Computed values

[WC] WZ InAs: volume = 28.3 Å³ per atom [expt.: InAs (F-43m): volume 27.79 Å³/atom (diffraction)]
[DFT-LDA] Ba2PbS3 [P-3m1]: volume = 29.0 Å³ per atom
[SG4] Sb2Ga3As5 [Imm2]: volume = 26.2 Å³ per atom
[r2SCAN meta-GGA] MgB4 [Pnma], +2.4% biaxial strain in the (100) plane: volume = 9.1 Å³ per atom [expt.: unstrained MgB4 (Pnma): volume 9.04 Å³/atom (diffraction)]